Calculated properties

Experimentally, SrCl2 (Fm-3m) has a = 7 Å (cubic).
Task: estimate the PBE+D3 result for cubic strontium chloride.
Answer: a-axis lattice constant 6.958 Å

When Sr2Bi2O5 (Pnma) is measured, a = 14.307 Å (powder XRD, on the paper's own axes).
Q: What does PBE0 give for Sr2Bi2O5 (Pnma)?
A: The a-axis lattice constant is 14.553 Å, the lattice constant b is 6.167 Å and the lattice constant c is 7.673 Å.

In the lab, La3Se4 (I-43d) shows a = 9.048 Å (diffraction).
Q: What does LAK give for Th3P4-type La₃Se₄?
A: The a-axis lattice constant is 9.258 Å.

Experiment gives YF3 (Pnma) a = 6.353, b = 6.85, c = 4.393 Å (diffraction, on the paper's own axes).
Task: estimate the SCAN result for orthorhombic yttrium trifluoride.
Answer: a-axis lattice constant 6.370 Å, lattice constant b 6.853 Å and lattice constant c 4.362 Å

In experiments on MoSi2 (I4/mmm), a = 3.206, c = 7.845 Å (α, tetragonal).
Q: What does rVV10 give for tetragonal molybdenum disilicide?
A: The a-axis lattice constant is 3.233 Å and the lattice constant c is 7.913 Å.

In experiments on Ni2VGa (Fm-3m), a = 5.806 Å (diffraction).
Task: estimate the PBE+D3 result for Ni2VGa (Fm-3m).
Answer: a-axis lattice constant 5.733 Å

In experiments on Tl2Ba2CaCu2O8 (I4/mmm), a = 3.855 Å (Tl-2212, tetragonal).
Task: estimate the revPBE+D3 result for tetragonal Tl2212 (No. 139).
Answer: a-axis lattice constant 3.857 Å and lattice constant c 29.972 Å

Experiment gives CdSO4 (Pmn21) a = 6.558, b = 4.698, c = 4.719 Å (diffraction, on the paper's own axes).
Task: estimate the PBE+D3 result for alpha-cadmium sulphate.
Answer: a-axis lattice constant 6.576 Å, lattice constant b 4.755 Å and lattice constant c 4.794 Å

Experimentally, Be4Si2O7(OH)2 (Cmc21) has a = 8.713, b = 15.268, c = 4.568 Å (diffraction, on the paper's own axes).
Task: estimate the BEEF-vdW result for bertrandite (Be₄Si₂O₇(OH)₂).
Answer: a-axis lattice constant 8.823 Å, lattice constant b 15.489 Å and lattice constant c 4.632 Å

Experiment gives GaAs (F-43m) a = 5.654 Å (zincblende).
Task: estimate the BEEF-vdW result for gallium(III) arsenide.
Answer: a-axis lattice constant 5.787 Å

Experimentally, Ni2HfAl (Fm-3m) has a = 6.08 Å.
Task: estimate the MS2 result for Heusler Ni₂HfAl (No. 225).
Answer: a-axis lattice constant 6.016 Å

Experiment gives CeRhAs (Pnma) a = 7.535, b = 4.308, c = 7.365 Å (diffraction, on the paper's own axes).
Q: What does optB88-vdW give for CeRhAs (Pnma)?
A: The a-axis lattice constant is 7.593 Å, the lattice constant b is 4.409 Å and the lattice constant c is 7.288 Å.

Measurements on YPtSb (F-43m) find a = 6.532 Å (powder).
Q: What does SCAN give for YPtSb (F-43m)?
A: The a-axis lattice constant is 6.539 Å.

As measured, Na3 Si17 (Fd-3m) has a = 14.717 Å (single crystal, X-ray diffraction from).
Task: estimate the GGA-PBE result for cubic Na3 Si17 (No. 227).
Answer: a-axis lattice constant 14.785 Å

In experiments on Mg(OH)2 (P-3m1), a = 3.14 Å (brucite).
Task: estimate the PBE0 result for brucite magnesium dihydroxide.
Answer: a-axis lattice constant 3.150 Å and lattice constant c 4.777 Å

Measurements on B6 Br1 K3 O10 (R3m) find a = 10.125, c = 8.869 Å (296 K, diffraction).
Q: What does r2SCAN0 give for rhombohedral B6 Br1 K3 O10 (No. 160)?
A: The a-axis lattice constant is 10.063 Å and the lattice constant c is 8.826 Å.